Ti₃MoSi₄ (space group Pmmm, #47), (010) in-plane biaxial strain of -1.5% | PBEsol | average DOS within approximately ±0.2 eV of the Fermi level: 0.608 states/eV per atom | mean in-plane stress σ∥ (positive = tensile): -4.830 GPa
InBiFe₂O₆ (space group R3, #146) | RPBE | magnetization M: 0.00 Bohr magnetons per atom
Tl2SnCl6 (space group Fm-3m) | PBEsol | effective mass of electrons: 0.42 m_0
Ba₂ZrPbO₆ (space group P4/mmm, #123), (110) in-plane biaxial strain of -1% | PBEsol | theoretical minimum vertical band gap: 1.630 eV
In₂Ga₂As₃Sb (space group Cm, #8) | SevenNet-l3i5 (machine-learned potential) | formation energy per atom: -0.23 eV per atom
In3AlB2N6 (space group Cm), at 5 GPa | SCAN | hole effective mass (harmonic mean over directions): 0.461 m_0
LiAg₂H₆ (space group P321, #150) | r2SCAN | average DOS within approximately ±0.2 eV of the Fermi level: 0.112 states/eV per atom
ZrSn₃Te₈ (space group P3̄m1, #164) | rVV10 | volume per atom: 32.8 Å3/atom
Cd5HgS2Se4 (space group P3m1), +1.6% biaxial strain in the (0001) plane | LDA | E(ε) − E(0): 3.859 meV/atom | mean in-plane stress σ∥ (positive = tensile): 1.459 GPa
SiGeO₄ (space group Cmmm, #65) | PBE (remark: doubtful) | incompressibility: 237 GPa
Li2Cr3SbO8 (space group R-3m) | r2SCAN | magnetization M: 0.00 Bohr magnetons per atom
NaAg2PS4 (space group I-4) | MACE-MPA-0+D3(BJ) (machine-learned potential) | E − E(I4̄2m ordering): 47.73 meV/atom
CdGeN₂ (space group R3m, #160) | PET-OMAD-S (machine-learned potential) | single-crystal elastic constant C44: 42.01 GPa
AgTlSe (space group Pnma, #62), in the unit cell of AgTlTe | PBEsol | incompressibility: 28 GPa
C (space group Fd3̄m, #227) | rev-vdW-DF2 | theoretical band gap: 4.17 eV; vs experiment: band gap 5.5 eV (diamond, 300 K)
SrFeCO₂ (space group P4/mmm, #123) | rev-vdW-DF2 | formation energy per atom: -0.98 eV per atom
nickeline (NiAs), (101̄0) in-plane biaxial strain of +1% | PET-OMat-S (machine-learned potential) | min. optical phonon freq. at Γ (imag. as negative): 118.7 1/cm
Mg₅ZnSe₆ (space group Cmmm, #65) | PBE | hole effective mass (harmonic mean over directions): 0.485 m_0
YSc4InN6 (space group Cm) | HSE06 | theoretical band gap: 1.49 eV
GeHfSiO₆ (space group P1, #1) | PBE0@PBE | theoretical minimum vertical band gap: 7.193 eV
Pd (space group Fm3̄m, #225) | PBEsol | single-crystal elastic constant C44: 77.13 GPa | νH: 0.382 | longitudinal wave velocity of the polycrystalline aggregate: 4.771 km s⁻¹ | polycrystalline shear wave velocity: 2.086 km s⁻¹ | elastic Debye temperature θD: 287.0 K; vs experiment: C44 71.73 GPa (cubic, single crystal, 300 K), Poisson's ratio 0.39 (fcc), longitudinal speed of sound 4540 m/s, or 4.54 km/s (fcc, 293 K), transverse speed of sound 1900 m/s, or 1.9 km/s (fcc), Debye temperature 274 K (fcc)
YAlO₃ (space group Pm3̄m, #221), in the unit cell of LaAlO₃ | MACE-MPA-0 (machine-learned potential) | arithmetic mean of the Voigt and Reuss shear moduli: 104.8 GPa | Hill Young's modulus EH: 251.4 GPa | single-crystal elastic constant C11: 256.4 GPa | single-crystal elastic constant C12: 80.85 GPa | single-crystal elastic constant C44: 118.0 GPa | νH: 0.199
NbSbBr (space group P-6m2), +0.5% biaxial strain in the (0001) plane | rev-vdW-DF2 | theoretical band gap: 0.00 eV
In2AsSb (space group P3m1), at 4.5 GPa | B3PW91 | theoretical band gap: 0.00 eV; vs experiment: InAs0.50Sb0.50 (alloy, zinc blende, F-43m): band gap 0.11 eV (film, 5 K, magneto-infrared transmission)